Simulation summary

formula & space group & system & theory & remark & result & measured \\
\hline
Cd2ZnTe3 & I-4m2 & - & LDA & - & harmonic mean of the directional hole effective masses 0.152 m₀ & - \\
Sn3Ge5S4Se4 & - & 2D slab & GLLB-SC & - & harmonic mean of the directional hole effective masses 0.208 m₀ & - \\
Ga4Br7 & R-3m & +1.5% equibiaxial strain in (0001) & PBEsol & - & harmonic mean of the directional hole effective masses 2.132 m₀; strain energy 1.299 meV atom⁻¹; average in-plane stress (σxx + σyy)/2 (tensile > 0) 0.466 GPa & - \\
LaYAl2O6 & R32 & - & PBEsol & doubtful & harmonic mean of the directional hole effective masses 0.976 m₀ & - \\
Al3InN4 & I4/mmm & -1.2% uniaxial strain along [001] & PBEsol & doubtful & harmonic mean of the directional hole effective masses 0.458 m₀ & - \\
Cd2ZnS2Se & P3m1 & +1.5% equibiaxial strain in (0001) & PBEsol & - & harmonic mean of the directional hole effective masses 0.293 m₀; strain energy 2.763 meV atom⁻¹; average in-plane stress (σxx + σyy)/2 (tensile > 0) 1.402 GPa & - \\
La2SbF2Cl & P4mm & - & rVV10 & doubtful: the gap is so narrow that the bands may be inverted & harmonic mean of the directional hole effective masses 0.214 m₀ & - \\
Pb3SnZr2O9 & Cmmm & at 12 GPa & revTPSS & doubtful & harmonic mean of the directional hole effective masses 0.566 m₀ & - \\
Y2ScAlO6 & P-6m2 & cell parameters taken from La2ScAlO6 & AM05 & - & harmonic mean of the directional hole effective masses 1.258 m₀ & - \\
LaBi2FeO6 & R3 & - & PBE & doubtful & harmonic mean of the directional hole effective masses 2.074 m₀ & - \\
CuAlCl4 & P-42c & - & PBEsol & - & harmonic mean of the directional hole effective masses 2.529 m₀ & - \\
Cs2YAsSe & P-6m2 & - & r2SCAN & doubtful & harmonic mean of the directional hole effective masses 1.292 m₀ & - \\
SiO2 & P6222 & - & MS2 & doubtful & harmonic mean of the directional hole effective masses 2.776 m₀ & - \\
low-temperature Na2Ti3Cl8 & - & - & revTPSS & - & harmonic mean of the directional hole effective masses 5.438 m₀ & - \\
InScO3 & Cm & cell parameters taken from InGaO3 & LDA & - & harmonic mean of the directional hole effective masses 1.424 m₀ & - \\
Na4SnS4 & P-421c & +2% uniaxial strain along [110], other dimensions held & r2SCAN & - & harmonic mean of the directional hole effective masses 1.151 m₀ & - \\
TiRuO3 & R3c & - & PBE & - & harmonic mean of the directional hole effective masses 0.827 m₀ & - \\
Ga4Te2SeS & P3m1 & - & PBE+D3(BJ) & - & harmonic mean of the directional hole effective masses 0.281 m₀ & - \\
SnSiO4 & C2 & +3% (100) biaxial strain, out-of-plane dimension fixed & PBE & - & harmonic mean of the directional hole effective masses 1.706 m₀; strain energy 5.709 meV atom⁻¹; average in-plane stress (σxx + σyy)/2 (tensile > 0) 1.997 GPa & - \\
alpha-gallium(III) oxide & - & - & PBEsol & - & harmonic mean of the directional hole effective masses 1.364 m₀ & - \\
Cd5SeTe4 & I-4 & +4.5% uniaxial strain parallel to [110] & LDA & - & harmonic mean of the directional hole effective masses 0.106 m₀; strain energy 6.777 meV atom⁻¹; σ (uniaxial, tension positive) 1.541 GPa & - \\
Ga7AlP3As5 & Pm & +2% (001) biaxial strain, out-of-plane dimension fixed & PBEsol & - & harmonic mean of the directional hole effective masses 0.123 m₀; strain energy 9.323 meV atom⁻¹; average in-plane stress (σxx + σyy)/2 (tensile > 0) 3.441 GPa & - \\
chromium(VI) oxide (CrO3) & Ama2 & +2% uniaxial strain parallel to [100] & r2SCAN+D3(BJ) & doubtful & harmonic mean of the directional hole effective masses 2.147 m₀ & - \\
GeSi5N8 & I-4 & - & PBE+D3 & doubtful & harmonic mean of the directional hole effective masses 1.335 m₀ & - \\
GaScO3 & R3c & cell parameters taken from GaAlO3 & LDA & doubtful & harmonic mean of the directional hole effective masses 1.846 m₀ & - \\
alpha-mercuric sulfide & - & -2% equibiaxial strain in (0001) & LDA & - & harmonic mean of the directional hole effective masses 0.569 m₀; strain energy 3.645 meV atom⁻¹; average in-plane stress (σxx + σyy)/2 (tensile > 0) -1.235 GPa & - \\
Mg2SiO4 & Fd-3m & -2% biaxial strain in the (001) plane & PBE & doubtful & harmonic mean of the directional hole effective masses 5.385 m₀ & - \\
Hf3SnO8 & Pmm2 & -1% uniaxial strain along [100] & PBEsol & - & harmonic mean of the directional hole effective masses 1.374 m₀ & - \\
antifluorite lithia & - & - & PBE+D4 & - & harmonic mean of the directional hole effective masses 1.357 m₀; isotropic shear modulus μ (Hill approximation) 71.57 GPa; modulus of elasticity (Hill average) 166.3 GPa; elastic stiffness constant C11 208.3 GPa; elastic stiffness constant C12 18.93 GPa & Young's modulus 140 GPa (ceramic), C11 216 GPa, C12 21.5 GPa (300 K, inelastic neutron scattering) \\
Sc2AsPO8 & I-4m2 & +1.5% equibiaxial strain in (001) & PBEsol & - & harmonic mean of the directional hole effective masses 2.839 m₀; strain energy 3.365 meV atom⁻¹; average in-plane stress (σxx + σyy)/2 (tensile > 0) 3.353 GPa & - \\
iron(III) tantalate (FeTaO4) & P21/c & - & PBE & doubtful & harmonic mean of the directional hole effective masses 1.005 m₀ & - \\
cesium sodium yttrium chloride (Cs2NaYCl6) & Fm-3m & at p = 1 GPa & revPBE & doubtful & harmonic mean of the directional hole effective masses 1.756 m₀ & - \\